First-principles data

As1 K1 Mg1 (space group P4/nmm); PBE (remark: doubtful); hole effective mass (harmonic mean over directions) 0.655 mₑ
Nb2 S1 Se2 Te1, free-standing 2D crystal, uniaxially strained in-plane by -1%, normal to a shortest lattice vector; PBEsol (remark: doubtful); E_vac − EF 5.31 eV
Al1 Ga3 In2 N6 (space group Cm), uniaxial [100] strain of +0.5%; WC; electron effective mass 0.12 mₑ
Ba1 Hf1 O6 Sc2 (space group P4/mmm); SevenNet-0 (machine-learned potential); volume per atom 13.1 Å^3/atom
rock-salt NaCl (space group Fm-3m), +1.5% uniaxial strain along [111]; PBEsol; volume per atom 22.0 Å^3/atom [measured: unstrained NaCl (Fm-3m): volume = 22.43 Å³/atom (298 K, diffraction)]
ordered Hf0.25Ti0.75O2 (space group Cm), (100) biaxial strain, ε∥ = -1.5%, ε⊥ = 0; GFN1-xTB (tight binding) (remark: doubtful); electron effective mass 2.73 mₑ
Ti2CO2 (space group I-4m2), +2.4% biaxial strain in the (110) plane; PBE+D3(BJ); volume per atom 12.9 Å^3/atom
F6 O4 Pb1 Zr3 (space group Fm-3m), under 8 GPa; PET-OMAD-S (machine-learned potential); volume per atom 11.1 Å^3/atom
Pt1 S8 Sn3 (space group R-3m); PBE; volume per atom 23.7 Å^3/atom
Co2 Fe1 Mn2 (space group I4/mmm); PBE; density ρ 8.777 g/cc; average nearest-neighbour interatomic distance 2.418 Å; lattice constant a 2.460 Å; unit cell dimension c 17.73 Å; mean bond length between the Mn site and its 12 nearest neighbours 2.471 Å
BiFeO3 (BFO) (space group P4mm); mBJ; electron effective mass 2.45 mₑ
N5 Nb2 Ta2 V1 (space group C2/m); PET-OMAD-S (machine-learned potential); GH 116.2 GPa; E_Hill 309.0 GPa; ν_VRH 0.329; polycrystalline longitudinal elastic wave velocity vl 6.459 km s⁻¹; polycrystalline transverse sound velocity 3.259 km s⁻¹; elastic Debye temperature θD 502.5 K
C1 Nb1 Si1 V1 (space group R3m), (0001) plane strained biaxially by -1%; PBE; lattice strain Δd/d0 of the (0001) planes 1.026 %
cubic STO, uniaxial ε_[001] = -3%, ε⊥ = 0; LDA (remark: without LO-TO splitting); highest-frequency Γ mode without LO–TO splitting 645 cm⁻¹ [measured: unstrained SrTiO3 (cubic perovskite, Pm-3m): highest zone-centre phonon = 546.1 cm⁻¹ (single crystal, 300 K, FTIR reflectivity)]
ZrO2 (space group Pca21); HSE06; theoretical bandgap energy 5.57 eV [measured: ZrO2 (phase not stated): band gap = 5.7 eV (approximate)]
Ag5 Cu2 In5 (space group P3m1); rev-vdW-DF2; lattice constant a 3.073 Å; unit cell dimension c 28.60 Å; density ρ 8.807 g/cc; average nearest-neighbour interatomic distance 2.859 Å
Hf1 O8 Si1 Zr2 (space group Pmmm); mBJ; hole effective mass (harmonic mean over directions) 3.171 mₑ
AlB3N4 (space group C2/m); LAK (remark: doubtful: it includes the strain energy of another functional's geometry); E_form -1.02 eV atom⁻¹
Co1 Cu2 Ni3 Sn2 (space group Pm), (010) plane strained biaxially by +2.4%; PBEsol; density of states within about 0.2 eV of the Fermi energy 0.742 states/eV per atom; spin polarization ratio near the Fermi energy -15.96 %; maximum local spin moment 0.496 μ_B; E_strained − E_unstrained 10.96 meV atom⁻¹; average in-plane stress (tensile positive) 5.439 GPa
CrP2 (chromium diphosphide) (space group P6/mmm); SCAN (remark: not the ground state); density of states within about 0.2 eV of the Fermi energy 0.546 states/eV per atom; ⟨vF⟩ 6.174 10⁵ m/s; spin polarization ratio near the Fermi energy 10.23 %; maximum local spin moment 2.737 μ_B
Cs2SnI6 (space group Fm-3m), -0.75% biaxial strain in the (001) plane; PBEsol; density ρ 4.965 g/cc; average nearest-neighbour interatomic distance 3.133 Å; shortest I–neighbor distance in the first coordination shell 2.869 Å; longest center-to-vertex distance in the I coordination polyhedron 2.874 Å; lattice strain Δd/d0 of the (001) planes 1.032 %
ordered GeS0.5Se0.5 (space group Pmc21); rev-vdW-DF2; volume per atom 22.3 Å^3/atom
Cu1 In1 Li1 S3 (space group Imm2), under 4.5 GPa; PBE; lattice constant a 3.460 Å; cell length b 4.435 Å; unit cell dimension c 13.98 Å; density ρ 4.356 g/cc; average nearest-neighbour interatomic distance 2.361 Å; shortest Cu–neighbor distance in the first coordination shell 2.225 Å
Ga2 Ge2 Te5 (space group Cm); vdW-DF; volume per atom 32.3 Å^3/atom